{"compound": "spinel HgCr2Se4", "system": "neutral vacancy on the chromium sublattice (V_{Cr}), 28 atoms/cell", "method": "HSE06 hybrid DFT", "electronic DOS in a window of about ±0.4 eV centered on the Fermi energy [states/eV per atom]": 0.193, "DOS spin polarization near EF [%]": 72.69, "total spin magnetic moment of the cell [μB]": 18, "largest on-site spin moment [μB]": 3.173}
{"compound": "RbK2LaI6", "space_group": "R3", "system": "neutral lanthanum-on-potassium antisite (La_{K}) (site 1 of 2), 30-atom host supercell, chemical potentials taken from the elemental phases", "method": "r2SCAN+D3(BJ)-ATM", "E_f [eV]": 1.9}
{"compound": "Mg9Si5", "space_group": "P6_3/m", "system": "bismuth on the silicon site (Bi_{Si}) (site 3 of 3), sublattice concentration 1/10", "method": "rSCAN", "remark": "doubtful: it includes the strain energy of another functional's geometry", "ΔE_sub [eV]": 0.1}
{"compound": "Hf2WIrO8(100)", "space_group": "Cmm2", "system": "10.2 Å thick film", "method": "r2SCAN meta-GGA", "surface energy per unit area [J m-2]": 1.9}
{"compound": "fluorite-type PtIn2(311)", "system": "9.6 Å thick film", "method": "r2SCAN+SOC", "remark": "doubtful: it includes the strain energy of another functional's geometry", "surface energy per unit area [J m-2]": 1.2}
{"compound": "TiHfZrTaSe8", "space_group": "Cm", "method": "DFT-LDA", "remark": "doubtful: it includes the strain energy of another functional's geometry", "enthalpy of mixing ΔH_mix from the C2/m end members TiHf2TaSe8 and TiZr2TaSe8 [meV per atom]": -0.225}
{"compound": "HoNiGe2(001)", "space_group": "Cmcm", "system": "4.1 Å thick film", "method": "PBEsol+DMFT", "maximum long-time d-shell magnetic moment in the paramagnetic phase [μB]": 0.107, "largest instantaneous d-shell moment m_inst [μB]": 1.004, "quasiparticle mass renormalisation": 1.165}
{"compound": "ordered CaGa1.5Al0.5(010)", "space_group": "Cm", "system": "9.0 Å thick film", "method": "HSE06 hybrid DFT", "remark": "doubtful: it includes the strain energy of another functional's geometry", "surface energy per unit area [J m-2]": 0.9}
{"compound": "V6ZnHgN", "space_group": "I4/mmm", "method": "SG4", "remark": "doubtful: it includes the strain energy of another functional's geometry", "E_form [eV per atom]": -0.3}
{"compound": "HfTiCu", "space_group": "P4/nmm", "system": "(110) surface, 8.6 Å film", "method": "r2SCAN meta-GGA", "electronic DOS in a window of about ±0.2 eV centered on the Fermi energy [states/eV per atom]": 1.142}
{"compound": "Mg6GaSn", "space_group": "P4/mmm", "system": "neutral gallium-on-magnesium antisite (Ga_{Mg}) (next to 8 Mg and 4 Sn), 32 atoms/cell", "method": "r2SCAN+D3(BJ)", "electronic DOS in a window of about ±0.4 eV centered on the Fermi energy [states/eV per atom]": 0.347}
{"compound": "Ba3Sr3S2Te2Se2", "space_group": "P2/m", "method": "DFT (PBEsol)", "hole eff. mass (directional harmonic avg.) [mₑ]": 0.392, "GH [GPa]": 23.87, "Young's modulus (Voigt–Reuss–Hill average) [GPa]": 59.88, "highest Γ-point phonon frequency of the simulation cell [cm⁻¹]": 220.1, "enthalpy of mixing ΔH_mix from the P2/m end members Ba3STeSe and Sr3STeSe [meV per atom]": 37.31, "Poisson's ratio νH in the Hill approximation": 0.254}
{"compound": "BaNi4O8", "space_group": "R-3m", "system": "bismuth on the nickel site (Bi_{Ni}) (site 1 of 2), dopant: Bi, 25%", "method": "rMS-RPBEl", "electronic DOS in a window of about ±0.4 eV centered on the Fermi energy [states/eV per atom]": 0.065, "DOS spin polarization near EF [%]": 98.48, "total spin magnetic moment of the cell [μB]": 3, "largest on-site spin moment [μB]": 0.820}
{"compound": "ordered Cu2Mo0.5W1.5O7", "space_group": "P1", "method": "DFT (PBEsol)", "remark": "doubtful", "average electron effective mass [mₑ]": 2.81}
{"compound": "Pt6Cu5As", "space_group": "Immm", "system": "neutral vacancy on the platinum sublattice (V_{Pt}) (next to 1 As, 7 Cu and 4 Pt), 36 atoms/cell", "method": "DFT (PBEsol)", "electronic DOS in a window of about ±0.4 eV centered on the Fermi energy [states/eV per atom]": 0.493}
{"compound": "SrCo2Sb2", "space_group": "I4/mmm", "method": "PET-OMat-S (machine-learned potential)", "lowest zone-centre optic mode frequency (negative when imaginary) [cm⁻¹]": 66.65}
{"compound": "AuSnBi", "space_group": "P3m1", "system": "lithium on the tin site (Li_{Sn}), sublattice concentration 1/9", "method": "rMS-RPBEl", "remark": "doubtful", "electronic DOS in a window of about ±0.4 eV centered on the Fermi energy [states/eV per atom]": 0.516}
{"compound": "RbK3Na2As2", "space_group": "P3m1", "system": "(11-20) surface, 8.0 Å film", "method": "r2SCAN+rVV10", "ionization potential (IP) [eV]": 2.5}
{"compound": "La2Pd4ZnAl3", "space_group": "C222", "system": "Y substituting for La, 1 in 8", "method": "vdW-DF3-opt1", "electronic DOS in a window of about ±0.4 eV centered on the Fermi energy [states/eV per atom]": 0.682}
{"compound": "AuCu3-type YbIn3(111)", "system": "7.9 Å thick film", "method": "r2SCAN+SOC", "surface energy per unit area [J m-2]": 0.8}
{"compound": "PtPd4Cu4(001)", "space_group": "I4/mmm", "system": "3.7 Å thick film", "method": "EAM (force field)", "surface energy per unit area [J m-2]": 1.8}
{"compound": "NbRhP", "space_group": "Pnma", "method": "BEEF-vdW", "atomic volume [Å3/atom]": 14}
{"compound": "Rh2B", "space_group": "Pnnm", "method": "PET-MAD-S 1.6 (machine-learned potential)", "remark": "doubtful: it relaxed to a cell whose proportions differ from the given one's by over 8%; without LO-TO splitting", "highest optical phonon frequency at Γ [cm⁻¹]": 618}
{"compound": "Zr2PtSi2", "space_group": "C2/m", "system": "hafnium on the zirconium site (Hf_{Zr}), sublattice concentration 1/14", "method": "r2SCAN meta-GGA", "lattice constant a [Å]": 6.592, "b [Å]": 8.256, "lattice constant c [Å]": 3.794, "mean distance between the dopant and its 15 nearest neighbours [Å]": 3.087, "change in cell volume per atom [%]": -0.204}
{"compound": "Mg4ZnGa", "system": "thin film exposing the (110) face, ca. 12 Å thick", "method": "r2SCAN meta-GGA", "WF [eV]": 3.9}
{"compound": "Nb14WFe", "space_group": "P4/mmm", "system": "neutral vacancy on the niobium sublattice (V_{Nb}) (site 1 of 5), 32-atom host supercell, chemical potentials taken from the elemental phases", "method": "DFT (PBEsol)", "E_f [eV]": 3.1}
{"compound": "KPrTe4", "space_group": "P4/nbm", "method": "DFT (PBEsol)", "electronic DOS in a window of about ±0.4 eV centered on the Fermi energy [states/eV per atom]": 1.095, "largest on-site spin moment [μB]": 2.050}
{"compound": "HfTiSnSe3S3", "space_group": "Cm", "method": "HSE06+D3", "atomic volume [Å3/atom]": 24}
{"compound": "CaV2O4", "space_group": "I41/amd", "method": "DFT (PBEsol)", "electronic DOS in a window of about ±0.4 eV centered on the Fermi energy [states/eV per atom]": 0.757, "largest on-site spin moment [μB]": 1.446, "experiment": "CaV2O4 (antiferromagnetic low-temperature phase, P21/c): ordered moment 1.06 μB (for V, neutron powder diffraction)"}
{"compound": "Sc3ZnGa3Ge2(10-10)", "space_group": "P-62m", "system": "11.8 Å thick film", "method": "r2SCAN+D3(BJ)", "WF [eV]": 3.4}
{"compound": "Hf2VCN2(11-20)", "space_group": "P3m1", "system": "9.4 Å thick film", "method": "r2SCAN meta-GGA", "WF [eV]": 3.3}
{"compound": "Zr3Ru2Si4", "space_group": "C2/m", "system": "neutral vacancy on the silicon sublattice (V_{Si}) (9-fold site), 27 atoms/cell", "method": "HSE06 hybrid DFT", "electronic DOS in a window of about ±0.4 eV centered on the Fermi energy [states/eV per atom]": 0.392}